Calculated properties

Task: estimate the r2SCAN meta-GGA result for CoB (cobalt boride) in I4₁/amd, No. 141 ((001) in-plane biaxial strain of +1%).
Answer: strain energy per atom 2.361 meV/atom and mean biaxial stress (tension positive) 4.960 GPa

Task: estimate the mTASK result for Bi2CF2 in P-3m1 (remark: doubtful: the gap is so narrow that the bands may be crossed or inverted).
Answer: theoretical minimum direct energy gap 0.073 eV

Experimentally, TiAlCo2 (Fm-3m) has an ordered moment of 0.35 μB (for Co).
Q: What does DFT-LDA give for TiAlCo₂ intermetallic in P4/mmm, No. 123?
A: The DOS near EF (about ±0.2 eV) is 0.824 states/eV per atom, the mean Fermi velocity ⟨vF⟩ is 2.503 10⁵ m/s, the electron spin polarization in an energy window around EF is 3.25 % and the largest atomic spin magnetic moment is 0.245 μ_B.

Experimentally, Xe (solid, Fm-3m) at ambient pressure has a band gap of 9.28 eV (exciton absorption spectrum).
Q: What does rev-vdW-DF2 give for Xe in P6₃/mmc, No. 194 (at a pressure of 4 GPa)?
A: The theoretical minimum direct energy gap is 6.388 eV.

Task: estimate the r2SCAN meta-GGA result for Y2Zr2Rh3 in R-3m (-1% biaxial strain in the (0001) plane).
Answer: lattice parameter along the a axis 4.550 Å, unit-cell edge length c 24.91 Å, density 7.461 g/cm^3, average nearest-neighbour interatomic distance 2.802 Å, shortest center-to-vertex distance in the Rh coordination polyhedron 2.742 Å and longest Rh bond length in the first coordination shell 3.433 Å

Task: estimate the PET-OMat-S (machine-learned potential) result for Ag₂BiTlSe₄ (silver bismuth thallium selenide) in C2/m, No. 12.
Answer: polycrystalline shear modulus in the Voigt-Reuss-Hill approximation 15.75 GPa, VRH-averaged elastic modulus E 43.13 GPa, Voigt-Reuss-Hill Poisson ratio ν_VRH 0.369, longitudinal wave speed cL in a polycrystal 3.083 km s⁻¹, polycrystalline transverse sound velocity 1.404 km s⁻¹ and θD from the mean sound velocity 162.1 K

Experiment gives Ag2HgGeS4 (orthorhombic) a density of 5.629 g/cm³ (calculated from X-ray cell).
Task: estimate the r2SCAN meta-GGA result for Ag₂HgGeS₄ in I4̄2m, No. 121.
Answer: lattice parameter along the a axis 5.633 Å, unit-cell edge length c 11.67 Å, density 5.536 g/cm^3 and average nearest-neighbour interatomic distance 2.357 Å

Task: estimate the r²SCAN+rVV10 result for CuAgGe₄N₆ in Amm2, No. 38.
Answer: DOS near EF (about ±0.4 eV) 0.381 states/eV per atom

Task: estimate the HSE06 hybrid DFT result for double perovskite Ca₃WO₆ (under biaxial strain of +1.5% in the (100) plane, other dimensions fixed).
Answer: average nearest-neighbour interatomic distance 2.051 Å, shortest center-to-vertex distance in the W coordination polyhedron 1.917 Å and longest W bond length in the first coordination shell 1.938 Å

Task: estimate the r2SCAN meta-GGA result for PtNiCu₂Al₆ intermetallic in P3m1, No. 156 ((0001) in-plane biaxial strain of +1%).
Answer: DOS near EF (about ±0.2 eV) 0.182 states/eV per atom, strain energy per atom 2.600 meV/atom and mean biaxial stress (tension positive) 2.848 GPa

Q: What does r2SCAN meta-GGA give for MgWN₂ (magnesium tungsten nitride) in P6₃/mmc, No. 194 (under biaxial strain of +2% in the (0001) plane, other dimensions fixed)?
A: The theoretical minimum direct energy gap is 1.771 eV.

Q: What does TASK give for CHF₃ in P6₃, No. 173 (at a pressure of 8 GPa)?
A: The average electron effective mass is 4.51 m₀.

Task: estimate the r2SCAN meta-GGA result for PtPd₄Ag₃Au intermetallic in Imm2, No. 44 (applied [001]–[100] shear of +1.12%).
Answer: average nearest-neighbour interatomic distance 2.789 Å, shortest center-to-vertex distance in the Ag coordination polyhedron 2.792 Å and longest Ag bond length in the first coordination shell 2.907 Å

Q: What does DFT (PBEsol) give for MnNi₅Ag₆ intermetallic in Immm, No. 71?
A: The longitudinal wave speed cL in a polycrystal is 4.703 km s⁻¹, the polycrystalline transverse sound velocity is 2.269 km s⁻¹ and the θD from the mean sound velocity is 317.0 K.

Q: What does DFT-LDA give for NiCuAl4 in C2/m?
A: The mean atomic volume is 13.2 A^3/atom.

Task: estimate the HSE06 hybrid DFT result for Ba₄BiO₆ (barium bismuth oxide) in R3̄c, No. 167 ((101̄0) in-plane biaxial strain of +2.4%).
Answer: mean atomic volume 19.5 A^3/atom

Q: What does DFT (PBEsol) give for HfTiPt₃Ni₃ intermetallic in Fmmm, No. 69 (at a pressure of 6 GPa)?
A: The theoretical band gap Eg is 0.00 eV.

Q: What does PBE+U give for Co₅TlF₁₂ (cobalt thallium fluoride) in Cmmm, No. 65?
A: The theoretical band gap on the k-point mesh, which may exceed the true gap (0 if below 0.1 eV) is 0.00 eV.

Task: estimate the PET-OMat-S (machine-learned potential) result for SrCuSb (strontium copper antimonide) in P6₃/mmc, No. 194.
Answer: mean atomic volume 26.4 A^3/atom

Task: estimate the DFT (PBEsol) result for LiNbRhIn intermetallic in F4̄3m, No. 216.
Answer: directional harmonic mean hole mass ⟨1/mh*⟩⁻¹ 0.284 m₀, polycrystalline shear modulus in the Voigt-Reuss-Hill approximation 71.23 GPa, VRH-averaged elastic modulus E 184.9 GPa, elastic modulus C11 215.0 GPa and elastic modulus C12 121.3 GPa

In experiments on GeS2 (amorphous), the bulk modulus is 13.5 GPa.
Q: What does DFT-LDA give for GeS2 in P42/nmc?
A: The bulk modulus B is 41 GPa.

Q: What does r2SCAN meta-GGA give for CoIn intermetallic in Pm3̄m, No. 221?
A: The mean atomic volume is 15.0 A^3/atom.

Task: estimate the SevenNet-0 (machine-learned potential) result for Ti₃Cu₂In₃ intermetallic in P6̄2m, No. 189 (remark: without LO-TO splitting).
Answer: ω_max(Γ) 181 cm^-1

Task: estimate the HISS result for Mn₆ZnSn intermetallic in Pm, No. 6 (remark: doubtful: the cells may be in different spin or electronic states, so their differences needn't come from the stated change).
Answer: total magnetic moment per atom 0.13 μB per atom

Q: What does SOGGA give for Cu₂InGa₄ intermetallic in C2/m, No. 12 ((100) in-plane biaxial strain of -3%)?
A: The mean atomic volume is 16.1 A^3/atom.

Task: estimate the r2SCAN meta-GGA result for AgCu₂BiF₈ (silver copper bismuth fluoride) in I4̄, No. 82 (-3.6% [110] uniaxial strain).
Answer: mean atomic volume 13.3 A^3/atom

Q: What does r2SCAN meta-GGA give for SnPbGe₃Si in Cm, No. 8 (Cm chemical order, 71% hetero-pairs)?
A: The mean atomic volume is 27.0 A^3/atom.

Q: What does r²SCAN+rVV10 give for TiMnSe4 in P2/m?
A: The total magnetic moment per atom is 0.51 μB per atom.

Task: estimate the r2SCAN meta-GGA result for Ag₇Cu intermetallic in Cmmm, No. 65.
Answer: bulk modulus B 107 GPa

Q: What does DFT (PBEsol) give for InGaAl₅N₇ (indium gallium aluminum nitride) in R3m, No. 160?
A: The polycrystalline transverse sound velocity is 4.768 km s⁻¹ and the θD from the mean sound velocity is 704.8 K.

When As2O3 (phase not stated) is measured, the band gap is 4.0 eV.
Task: estimate the HSE06 hybrid DFT result for As₂O₃ in P6₃mc, No. 186.
Answer: theoretical band gap Eg 2.74 eV

In the lab, CH2ClI (Pna21) shows a volume of 20.71 Å³/atom (180 K, diffraction).
Task: estimate the rVV10 result for CH₂ClI in Pna2₁, No. 33.
Answer: mean atomic volume 19.2 A^3/atom